Calculated properties

PBE gives orthorhombic NbNiSi4 (space group F222) (P = 4 GPa) a N(E) within ~0.2 eV of EF of 0.689 states/eV per atom.

revPBE+D3 gives orthorhombic CdTe3Zn2 (space group C222_1) (+2.25% (100) biaxial strain) a volume of 31.4 Å^3/atom.

rev-vdW-DF2 predicts that trigonal Pb2SeSnTe2 (space group P3m1) has a mass per unit volume of 7.500 g/cm3, an average nearest-neighbour interatomic distance of 3.143 Å, a lattice constant a of 4.489 Å, a c-axis lattice parameter of 11.00 Å and a mean distance between the Pb site and its first-shell neighbors of 3.194 Å.

PBEsol predicts that Cd2Zn3S4Se (space group R3m) (at 1 GPa) has a theoretical Eg^dir of 1.227 eV.

PBEsol predicts that cubic zinc blende aluminum nitride (using the GaN cell parameters) has an average ε∞ of 4.816, a long-wavelength refractive index n∞ averaged over polarisation directions of 2.195 and a birefringence (ne − no) of 0.000. As measured, unstrained AlN (P63mc) has a refractive index of 2.15 (at 413.3 nm). As measured, unstrained AlN (zinc blende, F-43m) has an electronic permittivity of 4.2.

PBEsol gives tetragonal BaFe2P2 (space group I4/mmm) a c-axis resistivity–mean free path product of 27.57 10⁻¹⁶ Ω m².

GFN1-xTB (tight binding) gives trigonal TiS2 (titanium disulfide) (space group P-3m1) (remark: doubtful: it relaxed to a cell whose proportions differ from the given one's by over 8%) a volume of 17.3 Å^3/atom. As measured, it has a volume of 19.14 Å³/atom (diffraction).

PET-OMat-S (machine-learned potential) gives GaAl3N4 (space group P-43m) a lowest zone-center optical phonon frequency (negative if imaginary) of 240.2 1/cm.

PBEsol predicts that hexagonal Au2CuSn3 (space group P6_3/mmc) (-1.5% (0001) biaxial strain) has a N(E) within ~0.4 eV of EF of 0.336 states/eV per atom, an energy relative to the unstrained structure of 5.325 meV per atom and a mean in-plane stress σ∥ (positive = tensile) of -2.547 GPa.

PBEsol gives hexagonal GeTi (space group P6_3/mmc) a N(E) within ~0.2 eV of EF of 0.289 states/eV per atom and an average vF of 3.071 10⁵ m/s.

PBEsol gives monoclinic HfO8Si2Zr (space group Pm) a ΔHf of -3.10 eV per atom.

PBE+U gives K5Cr8O16 (space group P-1) a lattice constant a of 6.035 Å, a lattice parameter b of 7.509 Å and a c-axis lattice parameter of 9.071 Å.

PBEsol predicts that hexagonal BiFe3GaY (space group P-6m2) (uniaxially strained by +3% along [1-100]) has a theoretical band gap of 0.00 eV.

HSE06 predicts that TiSiO4 (space group F-43m) (on the lattice of SnSiO4) has a theoretical Eg^dir of 5.529 eV.

SevenNet-l3i5 (machine-learned potential) gives cubic Ca2F6KRb (space group Fm-3m) a volume of 18.2 Å^3/atom.

PBEsol+D3 gives trigonal Te (space group P3121) a volume of 31.6 Å^3/atom. Experiment gives it a volume of 33.99 Å³/atom (diffraction).